Calculated properties

compound & space group & measured & method & result \\
\hline
La2Co3Si2 & P21/c & - & DFT-PBE & lattice constant a 6.876 Å; lattice constant b 6.137 Å; lattice constant c 12.20 Å; β of the conventional cell 90.60 ° \\
AgTlTe & Pnma & a = 8.754, b = 4.854, c = 7.75 Å (diffraction, on the paper's own axes) & DFT-PBE & lattice constant a 8.765 Å; lattice constant b 4.935 Å; lattice constant c 8.057 Å; density 8.382 g/cm³; mean distance to the nearest neighbour 3.018 Å; shortest distance from Ag to its first shell of neighbours 2.840 Å \\